DFT results

crystal  space group  observed  theory  cell volume per atom [Å³ per atom]
LiIrAl2  Fm-3m, cubic  volume 13.54 Å³/atom (diffraction)  r²SCAN  13.5
PaUSbN2  I4mm, tetragonal  -  r²SCAN  19.2
RbPbO2  P-1, triclinic  -  r²SCAN  19.7
BiGaAl2Se6  C2/c, monoclinic  -  r2SCAN+rVV10  28.3
Fe5Co3  Cmmm, orthorhombic  -  r²SCAN  11.4
PrCuS2  P21/c, monoclinic  volume 20.10 Å³/atom (diffraction)  r²SCAN  20.3
BaAuAl  P213, cubic  -  r²SCAN  28.6
Hf6MoIn5  Cmmm, orthorhombic  -  r²SCAN  20.9